DFT results

1. WVO₄ (I4₁md, No. 109): MACE-MPA-0 (machine-learned potential) (remark: doubtful: it relaxed to a cell whose proportions differ from the given one's by over 8%; without LO-TO splitting) top optical phonon 708 cm-1
2. Nb₂Ga₃ (P1̄, No. 2): PET-MAD-S 1.6 (machine-learned potential) (remark: without LO-TO splitting) top optical phonon 259 cm-1
3. B₄NP₂As (P3m1, No. 156): PET-MAD-S 1.6 (machine-learned potential) (remark: without LO-TO splitting) top optical phonon 948 cm-1
4. MoCo₄Ga₃ (P4/mmm, No. 123): GGA-PBEsol (remark: without LO-TO splitting) top optical phonon 270 cm-1
5. C₃H₅AuFN (P2₁/m, No. 11): r2SCAN+D3(BJ) (remark: without LO-TO splitting) top optical phonon 3156 cm-1
6. U₂Hf (P6/mmm, No. 191): PET-OMat-S (machine-learned potential) (remark: without LO-TO splitting) top optical phonon 134 cm-1
7. Fe2Pt3Ni7 (C2/m): EAM (force field) (remark: without LO-TO splitting) top optical phonon 284 cm-1
8. Cd₃SbBr₃ (Pm, No. 6): GGA-PBEsol (remark: without LO-TO splitting) top optical phonon 204 cm-1
9. RbAlS₂ (Immm, No. 71): GGA-PBEsol (remark: without LO-TO splitting) top optical phonon 529 cm-1
10. CdV₂O₄ (Cmcm, No. 63): PET-OMat-S (machine-learned potential) (remark: not the ground state; doubtful: it relaxed to a cell whose proportions differ from the given one's by over 8%; without LO-TO splitting) top optical phonon 613 cm-1
11. Kr (P6₃/mmc, No. 194), +1% uniaxial strain along [1-100]: r2SCAN+D3(BJ) (remark: without LO-TO splitting) top optical phonon 50 cm-1
12. IrCo₆ (R3̄m, No. 166): SevenNet-l3i5 (machine-learned potential) (remark: without LO-TO splitting) top optical phonon 273 cm-1
13. Ag₂In₄BiSbS₄ (C222, No. 21): PET-MAD-S 1.6+D3(BJ) (machine-learned potential) (remark: without LO-TO splitting) top optical phonon 283 cm-1
14. Co5AuAgIn5 (Cm): SevenNet-l3i5 (machine-learned potential) (remark: without LO-TO splitting) top optical phonon 295 cm-1
15. LuInTe₃ (Cmc2₁, No. 36): MACE-MPA-0+D3(BJ) (machine-learned potential) (remark: without LO-TO splitting) top optical phonon 175 cm-1
16. AgCuIn₂Te₄ (I4̄2m, No. 121): PET-OMat-S+D3(BJ) (machine-learned potential) (remark: without LO-TO splitting) top optical phonon 177 cm-1
17. Au₄AgSb (Cmmm, No. 65): PET-MAD-S 1.6 (machine-learned potential) (remark: without LO-TO splitting) top optical phonon 129 cm-1
18. hexagonal ZnS, +1.5% biaxial strain in the (11-20) plane: GGA-PBEsol (remark: without LO-TO splitting) top optical phonon 327 cm-1; vs observed: unstrained ZnS (F-43m): highest zone-centre phonon = 277 cm⁻¹ (Raman scattering at room temperature)
19. LaCrRh₆ (P4/mmm, No. 123): MACE-MPA-0 (machine-learned potential) (remark: without LO-TO splitting) top optical phonon 207 cm-1
20. Cd₅Hg₂S₆Se (R3m, No. 160): Stillinger-Weber (force field) (remark: without LO-TO splitting) top optical phonon 378 cm-1
21. RhCuIn₃ (I4mm, No. 107): PET-OMat-S (machine-learned potential) (remark: without LO-TO splitting) top optical phonon 161 cm-1
22. Hf₂FeZn (P4/mmm, No. 123): PET-OMat-S (machine-learned potential) (remark: without LO-TO splitting) top optical phonon 177 cm-1
23. C15 HfW₂: rVV10+SOC (remark: without LO-TO splitting) top optical phonon 267 cm-1
24. CO₂ (P4₂/mnm, No. 136), at 6 GPa: SevenNet-0+D3(BJ) (machine-learned potential) (remark: without LO-TO splitting) top optical phonon 2350 cm-1; vs observed: CO2 (alpha-CO2 (cubic), Pa-3): highest zone-centre phonon = 2344 cm⁻¹ (film, 65 K, infrared transmission spectroscopy)
25. Pb₆GeSi₅ (P3m1, No. 156): PET-MAD-S 1.6 (machine-learned potential) (remark: without LO-TO splitting) top optical phonon 443 cm-1
26. Cu₂InAlO₄ (P2/m, No. 10), at 3 GPa: GGA-PBEsol (remark: without LO-TO splitting) top optical phonon 718 cm-1
27. half-Heusler TiNiPb: LDA (remark: without LO-TO splitting) top optical phonon 246 cm-1
28. Sc₃O (P6₃/mcm, No. 193): HSE (remark: without LO-TO splitting) top optical phonon 546 cm-1
29. Pb₄Ga₄GeS₁₂ (P4̄2₁c, No. 114), +1.2% biaxial strain in the (001) plane: HSE (remark: without LO-TO splitting) top optical phonon 404 cm-1
30. Fe₃Co₃Pd₂ (P4mm, No. 99): MACE-MPA-0 (machine-learned potential) (remark: without LO-TO splitting) top optical phonon 246 cm-1
31. Zn2Si (Fm-3m): GGA-PBEsol (remark: without LO-TO splitting) top optical phonon 253 cm-1
32. Cd₃PCl₃ (Pm, No. 6): GGA-PBEsol (remark: without LO-TO splitting) top optical phonon 356 cm-1